Nd5Co21B4 (P6/mmm): calculated and measured properties

### Lattice constant c
| source | value | notes |
|---|---|---|
| experiment | 17.652 Å | 298 K |
| PBE | 17.56 Å | calculated |

### Volume
| source | value | notes |
|---|---|---|
| experiment | 13.25 Å³/atom | diffraction |
| r²SCAN | 13.05 Å³/atom | calculated |
| PBE | 13.11 Å³/atom | calculated |

### Lattice constant a
| source | value | notes |
|---|---|---|
| experiment | 5.099 Å | 298 K |
| PBE | 5.085 Å | calculated |